compound & symmetry & system & functional & remark & result & measured \\
\hline
CuPt-type GaInP$_2$ & - & - & HSE06 & - & static dielectric constant 11.7 & - \\
cubic Pt$_2$CuSe$_4$ & Fd$\bar{3}$m & - & r²SCAN+rVV10 & - & density 9.01 g/cm³; energy above competing phases 45 meV/atom; cohesive energy 4.22 eV/atom; states at Fermi level 0.56 per eV per atom & - \\
orthorhombic Pd$_2$NiTe$_2$ & Ibam & element: Te & PBEsol, harmonic & - & root-mean-square displacement of Te along one axis at 298 K by PBEsol 0.0867 Å & - \\
TaGe & Pnma & (110) surface & r2SCAN & - & surface energy 0.96 J/m2 & - \\
Sc2SeS2 & Immm & - & phonons at Γ and the response to a field (r²SCAN+rVV10) & - & static permittivity, as AMSET was given it 18.3; polar phonon's effective energy 43 meV & - \\
rhombohedral Nb$_3$TiO$_6$ & R$\bar{3}$ & - & HSE06 & - & calculated band gap 1.37 eV & - \\
rhombohedral RuNb$_4$ & R$\bar{3}$m & - & r2SCAN & - & net magnetic moment 0.00 μB/atom & - \\
tetragonal SnZn$_2$GeP$_4$ & I$\bar{4}$ & - & r2SCAN & - & lattice thermal conductivity along a at 300 K by the Boltzmann equation in r2SCAN 32.72 W/(m K); lattice thermal conductivity along b at 300 K by the Boltzmann equation in r2SCAN 32.72 W/(m K); lattice thermal conductivity along c at 300 K by the Boltzmann equation in r2SCAN 31.99 W/(m K); free path beyond which half of the heat is carried at 300 K by the Boltzmann equation in r2SCAN 428.3 nm; mean lattice thermal conductivity with one isotope of each element at 300 K by the Boltzmann equation in r2SCAN 35.56 W/(m K); share of the heat-carrying phonons' scattering that is by four-phonon collisions at 300 K by the Boltzmann equation in r2SCAN 9.9 % & - \\
tetragonal BiPd$_2$Ca$_2$ & P4/mbm & - & Meep, on r²SCAN & - & wire-grid extinction ratio at 248 nm 17.0 dB; wire-grid transmittance at 248 nm 41 % & - \\
orthorhombic ZrGeSi & Cmcm & - & r2SCAN & - & lowest plasma frequency of any direction 2.43 eV; highest plasma frequency of any direction 4.39 eV; resistivity times mean free path 25.3 10⁻¹⁶ Ω m²; resistivity times mean free path, along the best axis 19.3 10⁻¹⁶ Ω m²; resistivity times mean free path, along the worst axis 48.2 10⁻¹⁶ Ω m²; root-mean-square Fermi velocity 6.95 10⁵ m/s & - \\
rhombohedral AlInZn$_3$O$_6$ & R3m & - & r2SCAN & - & formation energy -2.06 eV/atom & - \\
orthorhombic SnTi$_2$Si$_3$ & C222$_1$ & - & time-dependent r²SCAN & - & main peak of electron energy loss by TDDFT 18.1 eV & - \\
rhombohedral NiCo & R$\bar{3}$m & - & r2SCAN & - & largest atomic moment 1.96 μB; magnetisation 1.39 T; size of the spin polarisation at Fermi level 73 %; lead of parallel spins over the best other order 95 meV per magnetic atom & Co0.5Ni0.5 (alloy, fcc, Fm-3m): saturation moment per atom = 1.173 μB (298 K); NiCo (Fm-3m): ordered moment = 1.8 μB (for Co, neutron diffraction) \\
VW2Mo2 & C2/m & (40-1) surface & r2SCAN & - & surface energy 3.23 J/m2 & - \\
ST12 Ge & - & - & G0W0 with spin-orbit coupling & - & calculated band gap 0.91 eV & - \\
orthorhombic AlTl$_3$Cl$_6$ & Cmc2$_1$ & (310) surface plane & r²SCAN+rVV10 & - & surface energy 0.15 J/m2 & - \\
PbCl2-type CaF$_2$ & - & - & r2SCAN & - & volume 12.3 Å³/atom & CaF2 (Fm-3m): volume = 13.59 Å³/atom (diffraction) \\
orthorhombic IrScSi & Pnma & - & r²SCAN+rVV10 & - & density 9.30 g/cm³; energy above competing phases -116 meV/atom; cohesive energy 6.77 eV/atom; states at Fermi level 0.26 per eV per atom & - \\
trigonal Ho$_2$O$_2$CN$_2$ & P$\bar{3}$m1 & (01$\bar{1}$1) surface plane & r²SCAN+rVV10 & 4f levels left out & ionization energy 5.74 eV & - \\
tetragonal Sr$_3$P$_2$ & I$\bar{4}$2d & - & AMSET without the carriers' screening of phonons (r²SCAN's bands fitted to HSE06's, with spin-orbit coupling) & - & share of polar phonons in the pure crystal's scattering of holes at 600 K 97 %; ratio of the best axis's peak power factor with holes at 600 K by AMSET to the worst axis's at that doping 4.9; peak power factor with holes at 600 K by AMSET along the best axis 4.6 μW/(cm K²); conductivity with 10¹⁹ holes per cm³ at 600 K by AMSET 8 S/cm; mobility with 10¹⁹ holes per cm³ at 600 K by AMSET 5 cm²/(V s) & - \\
CaAl12O19 & P63/mmc & - & r2SCAN & - & electronic permittivity by r2SCAN 3.08 & - \\
hexagonal Ga$_3$Co$_2$Th & P6/mmm & (11$\bar{2}$1) surface plane & r2SCAN & - & surface energy 1.34 J/m2 & - \\
cubic SnLa$_3$N & Pm$\bar{3}$m & - & r²SCAN+rVV10 & - & bulk modulus 77 GPa & - \\
hexagonal La$_2$I$_3$Cl$_3$ & P$\bar{6}$ & - & r2SCAN & - & net magnetic moment 0.00 μB/atom & - \\
orthorhombic ScSmO$_3$ & Pnma & - & r²SCAN, of the electrons alone, at long wavelengths & - & birefringence 0.057; refractive index 2.114 & ScSmO3 (Pnma): refractive index = 2.07 (film, ellipsometry at 400 nm) \\
MgZr2Cu & P4mm & - & r²SCAN, for the best-conducting or the mean polarisation & above a zero of ε1 at 0.60 eV that is too damped to count & energy of the lowest plasmon for the best-conducting or the mean polarisation 13.73 eV & - \\
tetragonal InMg$_2$AgSe$_4$ & I$\bar{4}$2m & - & r²SCAN+rVV10 with the gap of HSE06, with independent particles & - & highest principal refractive index at 1550 nm 2.38 & - \\
rhombohedral Pt$_2$KSe$_3$ & R$\bar{3}$m & - & HSE06 & - & calculated band gap 1.57 eV & - \\
cubic Ti$_2$Sc$_2$O$_7$ & Fd$\bar{3}$m & - & r2SCAN & - & formation energy -3.48 eV/atom & - \\
alpha-MnS & Fm$\bar{3}$m & - & r2SCAN & without scattering by spins & lattice thermal conductivity along a at 300 K by the Boltzmann equation in r2SCAN 5.88 W/(m K); lattice thermal conductivity along b at 300 K by the Boltzmann equation in r2SCAN 5.88 W/(m K); lattice thermal conductivity along c at 300 K by the Boltzmann equation in r2SCAN 5.88 W/(m K); mean lattice thermal conductivity with one isotope of each element at 300 K by the Boltzmann equation in r2SCAN 5.89 W/(m K); lattice thermal conductivity in its best direction at 300 K by the Boltzmann equation in r2SCAN 5.88 W/(m K) & - \\
delafossite InCuO$_2$ & - & - & r2SCAN & - & lattice thermal conductivity along a at 300 K by the Boltzmann equation in r2SCAN 26.68 W/(m K); lattice thermal conductivity along b at 300 K by the Boltzmann equation in r2SCAN 26.68 W/(m K); lattice thermal conductivity along c at 300 K by the Boltzmann equation in r2SCAN 37.55 W/(m K); free path beyond which half of the heat is carried at 300 K by the Boltzmann equation in r2SCAN 150.1 nm; mean lattice thermal conductivity with one isotope of each element at 300 K by the Boltzmann equation in r2SCAN 31.08 W/(m K); share of the heat-carrying phonons' scattering that is by four-phonon collisions at 300 K by the Boltzmann equation in r2SCAN 9.1 % & - \\
tetragonal Ti$_2$SrBaO$_6$ & I4mm & - & HSE06 & - & calculated band gap 3.38 eV & Ba0.5Sr0.5TiO3 (alloy, Pm-3m): optical gap = 3.05 eV (film, spin-coated at 5500 rpm on Si, annealed at 850 C, Tauc plot from reflectance) \\